DFT results

At the r2SCAN level, wurtzite gallium(III) phosphide (at 2 GPa) shows a lowest q = 0 optical phonon frequency ν_opt (minus sign if imaginary) of 79.85 1/cm, an ε_∞ (isotropic average) of 9.107 and a polarization-averaged long-wavelength refractive index of 3.018. In the lab, GaP (F-43m) at ambient pressure shows an electronic permittivity of 9.11 (300 K) and a refractive index of 3.31 (typical value).

At the PBEsol+D3 level, chlorine trifluoride (Cmc2_1) shows a lowest q = 0 optical phonon frequency ν_opt (minus sign if imaginary) of 30.43 1/cm.

At the HSE06 level, Hf3N4Ru (Cmmm) shows a calculated band-gap energy of 0.00 eV.

At the PBEsol level, CdHg4SSeTe3 (Cm) shows a volume per atom of 31.1 Å³ per atom.

According to HSE06, Ge2MgPdSr (I-4m2) (+4.5% shear strain between [100] and [001]) has an average DOS within approximately ±0.2 eV of the Fermi level of 0.270 states/eV per atom, a ΔE vs. the undeformed cell of 7.152 meV atom⁻¹ and a shear stress component of 2.368 GPa.

At the DD-r2SCANH level, CsRbNaIrCl6 (F-43m) shows a calculated band-gap energy of 4.91 eV.

At the r2SCAN level, Ga5InN6 (P3m1) (remark: doubtful: two programs disagree under PBEsol) shows an E_f of -0.51 eV/atom.

According to SevenNet-l3i5 (machine-learned potential), beta-BaO8P2Zr (remark: without LO-TO splitting) has a maximum zone-center phonon frequency (no LO-TO splitting) of 1140 1/cm.

According to PBEsol, MgHg4Se5 (R3m) has a volume per atom of 28.3 Å³ per atom.

At the vdW-DF-cx level, HfZrTiSe6 (P312) shows an E_f of -1.27 eV/atom.

At the PBEsol level, Au4BiIn2P (I4/mmm) shows a volume per atom of 21.7 Å³ per atom.

At the HSE06 level, AlO4W (C2/m) (+1.5% shear strain between [100] and [010]) shows a calculated band-gap energy of 2.34 eV.

At the LDA level, InGa3P3Sb (P3m1) shows a C44 of 32.86 GPa, a ν_VRH of 0.271, an estimated Vickers hardness (empirical correlation) of 5.819 GPa, a longitudinal wave speed c_L in a polycrystal of 5.021 km s⁻¹, a transverse acoustic velocity v_T in polycrystalline form of 2.813 km s⁻¹ and a Θ_D (elastic) of 328.0 K.

According to PBEsol, PtCuS2 (Pmna) has a bulk elastic modulus of 109 GPa.

At the HSE06 level, Cu4PdY (R3m) shows a lowest q = 0 optical phonon frequency ν_opt (minus sign if imaginary) of 77.42 1/cm.

According to MACE-MPA-0 (machine-learned potential), MgTiZn (P4/nmm) (on the lattice of MgHfZn) (remark: doubtful: it relaxed to a cell whose proportions differ from the given one's by over 8%) has a lowest q = 0 optical phonon frequency ν_opt (minus sign if imaginary) of 79.27 1/cm.

At the rVV10 level, Br4ClILu2 (P1) shows a calculated direct gap E_g,dir of 3.265 eV.

At the r2SCAN level, Mg3PbSe4 (Pmmm) shows a calculated density of 5.360 g/cm3, a mean nearest-neighbour distance of 2.766 Å, a unit cell dimension a of 3.970 Å, a unit-cell parameter b of 5.775 Å, a c-axis lattice parameter of 8.052 Å and a mean distance d_avg of the 6 nearest atoms from the Mg site of 2.815 Å.

At the r2SCAN level, T2-MgAl2C2 (P-3m1) shows a calculated direct gap E_g,dir of 3.418 eV.

At the optB88-vdW level, Cs2NaNbSe4 (I-42m) shows a volume per atom of 35.5 Å³ per atom.

According to r2SCAN+D3(BJ)-ATM, CuAlS2 (P63/mmc) has a static ε_r of 9.2. When CuAlS2 (I-42d) is measured, the static permittivity is 7.

At the HSE06 level, AlAuBaGe2 (I4mm) shows a calculated band-gap energy of 0.00 eV.

At the PBEsol level, GeNiO3 (R-3) shows a magnetization M of 0.40 μ_B/atom.

According to mTASK, CaO4Ru (I4_1/a) has a directional harmonic mean hole mass ⟨1/m_h*⟩⁻¹ of 4.843 m_e and a maximum atom-resolved spin moment of 1.174 Bohr magnetons.